- Au3LaO4 [Pm-3n, No. 223]: vdW-DF volume 15.8 Å³/atom
- Au4Ni2Li3 [C2/m]: PBEsol volume 14.0 Å³/atom
- ordered In0.5Al3.5NP3 [Pmm2, No. 25], -1.2% [010] uniaxial strain: PBEsol volume 17.9 Å³/atom
- Cu4AgNb [F-43m, No. 216]: r2SCAN+rVV10 volume 13.1 Å³/atom
- CoPtFe5 [R3m]: EAM (force field) volume 11.9 Å³/atom
- CaSiF6 [R-3, No. 148], +2% [0001] uniaxial strain: PBEsol (remark: doubtful: the pseudopotential, basis or grid may have caused an error) volume 13.9 Å³/atom
- Cr10WMn [P-1, No. 2]: HISS volume 11.4 Å³/atom
- Hf2Ge [I4/mcm, No. 140], ε_biax = +0.8% in the (110) plane: r²SCAN volume 19.4 Å³/atom
- Ga2PbTe4 [Cccm, No. 66]: AM05 volume 32.1 Å³/atom
- 87R-SiC, ε_biax = +1.6% in the (0001) plane: Tersoff (force field) volume 10.7 Å³/atom [experiment: unstrained SiC (R3m): volume = 10.36 Å³/atom (diffraction)]
- Sn4Ni4Y3 [Immm, No. 71]: PBEsol volume 19.1 Å³/atom
- ordered Rb2Zr0.5Ti0.5As2 [I222, No. 23]: r2SCAN+SOC volume 35.7 Å³/atom
- Ca2Pt2Ga [Immm]: r²SCAN volume 21.1 Å³/atom
- VZrHfTe6 [Cm, No. 8], FM state: r2SCAN+D3(BJ) volume 29.1 Å³/atom
- C4H20Cl6Ir2O6 [P-1, No. 2], +1.5% [100] uniaxial strain: PET-OMat-S+D3(BJ) (machine-learned potential) volume 11.1 Å³/atom
- GaAgTe2 [I-42d, No. 122]: TM volume 30.0 Å³/atom [experiment: volume = 29.51 Å³/atom (diffraction)]
- CuPN2 [I-42d, No. 122], ε_biax = -0.8% in the (100) plane: r²SCAN volume 9.5 Å³/atom
- Sn2Pd7InAu2 [Cm, No. 8]: PBEsol volume 16.3 Å³/atom
- Al3Ni2 [I4/mmm, No. 139]: PBEsol volume 12.5 Å³/atom
- ordered Cd0.5Zn0.5S [P-4m2, No. 115], ε_biax = -0.8% in the (110) plane: PBEsol volume 21.8 Å³/atom
- ordered Sb0.5P3.5Al3 [R3m, No. 160]: r²SCAN volume 21.7 Å³/atom
- ordered Ta0.5Nb0.5Zn3 [P4/mmm, No. 123]: PBEsol volume 14.5 Å³/atom
- InAg2BaSe4 [I-42m, No. 121]: LDA volume 25.4 Å³/atom
- C8H7ClO2Ru [P-1], +3% biaxial strain in the (001) plane: r2SCAN+D3(BJ) volume 12.0 Å³/atom
- GaTlSSe [P63mc, No. 186]: r2SCAN+D3(BJ) volume 25.7 Å³/atom
- InKSe2 [I-42d, No. 122]: r²SCAN volume 32.7 Å³/atom [experiment: InKSe2 (C2/c): volume = 31.17 Å³/atom (diffraction)]
- Al2CoPd6 [Fmmm, No. 69], ε_biax = +2% in the (001) plane: PBEsol volume 14.0 Å³/atom
- In2Y4O [P21/m, No. 11]: r²SCAN volume 26.4 Å³/atom
- Li2TeCl6 [P-31m, No. 162], +3% [1-100] uniaxial strain: SevenNet-l3i5+D3(BJ) (machine-learned potential) volume 23.6 Å³/atom
- NiIr2 [P-3m1, No. 164], ε_biax = -0.75% in the (11-20) plane: r2SCAN+rVV10 volume 12.9 Å³/atom
- RhOsLa2Si4 [Amm2, No. 38], -2% [100] uniaxial strain: PET-OMAD-S (machine-learned potential) volume 18.4 Å³/atom
- GaB5P6 [P3m1, No. 156], ε_biax = -1.5% in the (10-10) plane: PBEsol volume 12.4 Å³/atom